Calculated properties

[PBEsol] NiSe, (11-20) film, about 10 Å thick: mean density of states in a window of roughly ±0.2 eV centred on E_F = 0.538 states/eV per atom
[PET-MAD-S 1.6 (machine-learned potential)] GaIn₃Sb₄ (Cm, monoclinic): wavenumber of the lowest-lying optical phonon at the Brillouin zone centre (negative if imaginary) = 38.05 1/cm
[PBE] beta-Si₃N₄, (0001) surface plane, 7.3 Å film: calculated lowest direct bandgap = 1.875 eV; vs experimental value: bulk Si3N4 (c (cubic), Fd-3m): band gap = 4.8 eV
[r2SCAN] SnSi7Ge8 (I-4m2), neutral Sn-on-Ge antisite (next to 3 Si and 1 Sn), 32-atom cell: average nearest-neighbor outward relaxation at the defect site = 0.121 Å, maximum host-atom displacement Δr_max = 0.125 Å
[optB88-vdW] TiHfCN (Pm) (remark: doubtful: it includes the strain energy of another functional's geometry): formation enthalpy = -1.61 eV/atom
[PBE] MoS₂, nanosheet: a-axis lattice constant = 3.183 Å, geometric thickness (center to center of the outermost atoms) = 3.128 Å
[r2SCAN+rVV10] NiRuGe₂ (P2₁, monoclinic), (1 0 0) surface plane, 9.5 Å film: total density of states (TDOS) at E_F = 0.500 states/eV per atom
[PBE+D3(BJ)] SbTaSe4 (Cm): mean interlayer distance = 6.148 Å
[revPBE+D3] Ga₄N₃As (Pmm2, orthorhombic): mean density of states in a window of roughly ±0.4 eV centred on E_F = 0.073 states/eV per atom
[MACE-MPA-0+D3(BJ) (machine-learned potential)] Zr₂GeSi₃O₁₂ (P2, monoclinic): mean atomic volume = 14.7 A^3/atom
[PBEsol] TiVS2Se2, sheet: a-axis lattice constant = 3.294 Å, unit cell dimension b = 5.714 Å, ⟨d_NN⟩ = 2.401 Å, geometric thickness (center to center of the outermost atoms) = 3.214 Å, mean nearest-neighbour (NN) distance of vanadium for a coordination number of 6 = 2.436 Å
[PBEsol] SiO₂ (Ima2, orthorhombic), N_O center (site 3 of 3), 6.25% N: net spin magnetisation per cell = 1 μ_B, largest atomic spin magnetic moment = 0.501 μ_B
[PBEsol] V (Im-3m, cubic): mean atomic volume = 13.0 A^3/atom; vs experimental value: volume = 13.86 Å³/atom (diffraction)
[r2SCAN] Sn₂Si₂Ge₃C (Cm, monoclinic), (0 1 0) surface plane, 7.8 Å film: calculated E_g = 0.00 eV
[PBE] NbTaC₂ (R-3m, rhombohedral), (11-20) surface plane, 9.5 Å film: calculated E_g = 0.00 eV
[LDA] 2H beta-GaSe, nanosheet, 2 layers: ionization potential (IP) = 5.65 eV; vs experimental value: GaSe (phase not stated): ionisation energy = 5.4 eV
[HSE06] Al2PAs (P3m1), (11-20) surface, 7.9 Å film: electron affinity (EA) = 3.61 eV
[PBEsol] GaAl₃In₂As₆ (C2, monoclinic): mean atomic volume = 24.5 A^3/atom
[PBEsol] L12 Co₃Nb, (1 1 1) surface plane, 12.4 Å film: calculated E_g = 0.00 eV
[PBEsol] wurtzite HgS (P6₃mc, hexagonal), (11-20) surface plane, 8.3 Å film: ⟨d_NN⟩ = 2.477 Å, film thickness measured between the outermost atomic centers = 6.579 Å, shortest interatomic distance = 2.464 Å
[MACE-MPA-0+D3(BJ) (machine-learned potential)] SrBiS2F (P4/nmm): mean atomic volume = 22.8 A^3/atom; vs experimental value: volume = 22.98 Å³/atom (300 K, diffraction)
[HSE06@PBE] wurtzite AlN (P6₃mc, hexagonal), (10-10) surface plane, 13.5 Å film: ionization potential (IP) = 6.58 eV; vs experimental value: AlN (P63mc): ionisation energy = 9.5 eV (air-exposed epitaxial film, unchanged after sputter and anneal, synchrotron ARUPS)
[LDA] ZnMgSe₂ (R3m, rhombohedral): m_e* = 0.11 m0
[MACE-MPA-0 (machine-learned potential)] CrMoN2 (P3m1): shear modulus (VRH average) = 171.3 GPa, E_Hill = 444.4 GPa, C11 = 564.7 GPa, C12 = 238.3 GPa, C13 = 240.6 GPa, C33 = 745.2 GPa
[r2SCAN] ZnMgTe₂ (R3m, rhombohedral), (11-20) surface plane, 8.8 Å film: electron affinity (EA) = 3.18 eV
[PBEsol] TiZrPb₂O₆ (Pmm2, orthorhombic), neutral Zr_Pb center, 30-atom cell (remark: doubtful: the moment doesn't fit the electron count, so bands are partly filled on this k-mesh): calculated largest energy gap near the Fermi level = 2.856 eV, calculated highest occupied to lowest unoccupied eigenvalue gap = 0.000 eV
[PET-MAD-S 1.6 (machine-learned potential)] Nb2AsN (Pc): mean atomic volume = 15.3 A^3/atom
[PET-OMat-S (machine-learned potential)] VNbTa₄C₄ (C2/m, monoclinic): shear modulus (VRH average) = 133.8 GPa, E_Hill = 340.6 GPa, VRH Poisson's ratio = 0.273
[PBEsol] O3-ScNaO₂, neutral V_O center, 28-atom cell, from the pure elements: formation energy E_f = 6.76 eV
[PBE] CuPt-ordered AlGaAs₂ (R3m, rhombohedral), (11-20) surface plane, 4.0 Å film: ionization potential (IP) = 5.46 eV
[LDA] ZnAl2S4 (Fd-3m), neutral Zn vacancy, 28-atom cell, from the pure elements (remark: doubtful): formation energy E_f = 3.89 eV
[PBEsol] ScTh₃ (Pm-3m, cubic): mean atomic volume = 29.0 A^3/atom